LDA predicts that Na₄O₃Pb (Cc) has an electron band mass of 1.69 m_0.
HSE06@PBE gives Al₅InSb₆ (C222) (+2.4% strain applied along the [100] axis) a calculated Eg^dir of 1.643 eV.
AM05 predicts that CdInO₄Sc (R3m) (under biaxial strain of +2.4% in the (0001) plane, other dimensions fixed) has a calculated Eg^dir of 1.221 eV.
PBE gives InAs (indium arsenide) (+1% strain applied along the [111] axis) (remark: without LO-TO splitting) a highest optical phonon frequency at Γ of 200 cm^-1. Experiment gives unstrained InAs (zinc blende, F-43m) a highest zone-centre phonon of 217.3 cm⁻¹ (300 K, Raman).
r2SCAN predicts that O₁₀RuV₂W (Pmn2₁) ((001) biaxial strain, ε = +2%) has a calculated E_gap of 0.00 eV.
MACE-MPA-0 (machine-learned potential) gives Al₂CaHfO₆ (Imm2) an atomic volume of 10.2 A^3/atom.
PBE gives C₂MoSi (P6₃mc) a DOS near EF (about ±0.2 eV) of 0.435 states/eV per atom.
PBEsol gives YAlN2 (P4/mmm) an orientationally averaged effective hole mass (harmonic average) of 0.222 m_0, a VRH shear modulus G of 139.5 GPa, a Hill Young's modulus EH of 335.0 GPa, an elastic modulus C11 of 376.4 GPa and an elastic modulus C12 of 76.67 GPa.
r2SCAN+rVV10 predicts that AlBiO₃ (P6₃/mmc) has an orientationally averaged effective hole mass (harmonic average) of 1.210 m_0.
r2SCAN predicts that GaAlN2 (P3m1) (P3m1 order with 33% unlike pairs) has a calculated E_gap of 3.02 eV.
PET-OMAD-S (machine-learned potential) predicts that Cd₂HgS₃ (P3m1) has an atomic volume of 24.9 A^3/atom.
PBEsol gives Pb2AlTaO6 (P4/mmm) a D_calc of 9.804 g/cm3, an average nearest-neighbor distance of 2.083 Å, an a-axis length of 3.946 Å, a lattice parameter c of 7.815 Å and an average distance from the Pb site to its 4 nearest neighbors of 2.598 Å.